{"compound": "ordered Ga0.5Al0.5N", "space_group": "#156", "system": "+2% uniaxial strain along [11-20], other dimensions held", "method": "GW (G₀W₀@PBEsol)", "computed band gap [eV]": 4.1}
{"compound": "Rb2CaH2Cl2", "space_group": "P4/mmm", "method": "r2SCAN+rVV10", "remark": "doubtful", "hole effective mass (harmonic mean over directions) [mₑ]": 2.098}
{"compound": "CsCaF3", "space_group": "#221", "system": "on the lattice of CsPbF3", "method": "HSE", "computed band gap [eV]": 8.1}
{"compound": "Fe6CoPt5", "space_group": "P4/mmm", "system": "on the lattice of Fe6CoNi5", "method": "GGA-PBEsol", "magnetization M [μB/atom]": 1.3}
{"compound": "PtSSe", "system": "ultrathin sheet", "method": "GGA-PBEsol", "E_f [eV/atom]": -0.4}
{"compound": "ordered HgS0.6Se0.4", "space_group": "#160", "method": "Stillinger-Weber (force field)", "Hill-averaged shear modulus G_H [GPa]": 21.84, "polycrystalline Young's modulus (Hill) [GPa]": 58.55, "elastic stiffness c11 [GPa]": 92.27, "elastic stiffness c12 [GPa]": 48.19, "elastic stiffness c13 [GPa]": 43.40, "elastic stiffness c33 [GPa]": 96.14}
{"compound": "rhombohedral AgBiSe2", "system": "+2.4% biaxial strain in the (11-20) plane", "method": "GGA-PBEsol", "computed band gap [eV]": 0.0, "experimental value": "unstrained AgBiSe2 (P-3m1): band gap 0.6 eV (at an unstated temperature)"}
{"compound": "La2PbS4", "space_group": "#122", "system": "-3% uniaxial strain along [110]", "method": "PET-MAD-S 1.6+D3(BJ) (machine-learned potential)", "strain energy [meV/atom]": 3.755, "stress along the uniaxial loading direction (positive for tension) [GPa]": -1.677}